Simulation summary

Compound	Space group	System	measured	Functional	Remark	Result
GeSi8C	Cm	-	-	GGA-PBEsol	-	volume 17.9 Å³ per atom
Ag3VSSe3	R3m	-	-	r2SCAN meta-GGA	-	volume 28.5 Å³ per atom
MnGa2S4	P-3m1	-	MnGa2S4 (C2/c): volume = 20.77 Å³/atom (diffraction)	rVV10	not the ground state	volume 21.3 Å³ per atom
C8H18N2O4	C2/m	at a pressure of 4.5 GPa	C8H18N2O4 (C2/m) at ambient pressure: volume = 8.38 Å³/atom (298 K, diffraction)	r²SCAN+D3(BJ)	-	volume 6.7 Å³ per atom
MnPtNi4	Cmmm	-	-	PET-OMat-S (machine-learned potential)	without LO-TO splitting	ω_max(Γ) 255 1/cm
Cu4Cd2HfSnS8	Amm2	-1.6% uniaxial strain along [100]	-	GGA-PBEsol	-	volume 20.6 Å³ per atom
Fe9Co2Pd	P4/mmm	-	-	GGA-PBEsol	-	polycrystalline transverse sound velocity 3.181 km s⁻¹; elastic Debye temperature θD 469.7 K
La4Hf2O	I4/mmm	-	-	r2SCAN meta-GGA	-	ρ 7.450 g/cc; mean distance to the closest neighbouring atom 2.746 angstrom; lattice parameter along the a axis 4.979 angstrom; cell length c 16.70 angstrom; ⟨dNN⟩ (Hf site, 9-fold coordination) 3.459 angstrom
TlMgSbBr6	P312	at 1 GPa	-	r2SCAN meta-GGA	-	directional harmonic mean hole mass ⟨1/mh*⟩⁻¹ 1.629 m_e
TiSe3	Cmcm	-	-	GFN1-xTB (tight binding)	-	volume 18.7 Å³ per atom
La2Ni3ZnSb4	P-4m2	uniaxial [110] strain of -0.5%	-	GGA-PBEsol	doubtful: the average over energy may be far from the value at the Fermi level itself, and can even change the other way	electronic DOS in a window of about ±0.2 eV centered on the Fermi energy 0.395 states/eV per atom
Nb2MoCrN4	P-6m2	-	-	AM05	-	theoretical band gap 0.00 eV
Pb2HgSTe2	I4/mmm	-	-	SevenNet-0 (machine-learned potential)	-	GH 9.72 GPa; E_VRH 25.15 GPa; elastic modulus C11 40.24 GPa; elastic modulus C12 21.33 GPa; elastic modulus C13 0.27 GPa; elastic modulus C33 58.10 GPa
ZrPd	P4/nmm	-	ZrPd (Cm): formation enthalpy = -122.6 kJ/mol, or -0.6353 eV/atom (high-temperature mixing calorimetry at 1400 K)	rev-vdW-DF2	-	formation enthalpy -0.62 eV/atom
CsCl-type PuTe	-	-	-	vdW-DF2	-	formation enthalpy -1.10 eV/atom
Ca4Ni4Al	C2/m	-	-	MACE-MPA-0 (machine-learned potential)	-	bulk modulus B0 48 GPa
PbZn5Te6	P3m1	-	-	r²SCAN+D3(BJ)	-	theoretical lowest direct bandgap 1.404 eV
RuCo2NiIrAl5	Amm2	-	-	HSE06 hybrid DFT	-	theoretical band gap 0.00 eV
SrNiSn2Ge	I4mm	-	-	optB88-vdW	-	electronic DOS in a window of about ±0.2 eV centered on the Fermi energy 0.307 states/eV per atom
CsNaO8BrCl	R3m	-	-	r2SCAN meta-GGA	-	theoretical lowest direct bandgap 3.963 eV
SnZnSSe	P3m1	(0001) biaxial strain, ε = +1%	-	DD-RSH-CAM	-	theoretical lowest direct bandgap 1.649 eV
NiPd2Fe	P4/mmm	(001) biaxial strain, ε = -1%	-	MVS	-	magnetic moment per atom 1.18 μB per atom
Al3PtAu2	P4/mmm	-	-	DFT-LDA	-	formation enthalpy -0.54 eV/atom
rock-salt GaTe	Fm-3m	at a pressure of 4 GPa	GaTe (C2/m) at ambient pressure: volume = 29.94 Å³/atom (diffraction)	MACE-MPA-0 (machine-learned potential)	-	volume 24.3 Å³ per atom